CdSb2 (space group P-3m1); r2SCAN; lattice parameter a 4.187 Å; length of lattice vector c 5.573 Å; crystallographic density Dx 6.984 g/cm3; nearest-neighbor distance averaged over all atoms 3.019 Å
otavite (CCdO3) (space group No. 167), external pressure of 6 GPa; r2SCAN; lattice parameter a 4.936 Å; length of lattice vector c 15.61 Å; crystallographic density Dx 5.218 g/cm3; nearest-neighbor distance averaged over all atoms 1.481 Å; minimum first-shell coordination distance d_min of Cd 2.262 Å; first-shell Cd bond distance (max.) 2.262 Å; vs expt.: CCdO3 (R-3c) at ambient pressure: a = 4.92, c = 16.295 Å (powder XRD); CCdO3 (hexagonal, R-3c) at ambient pressure: density 5.026 g/cm³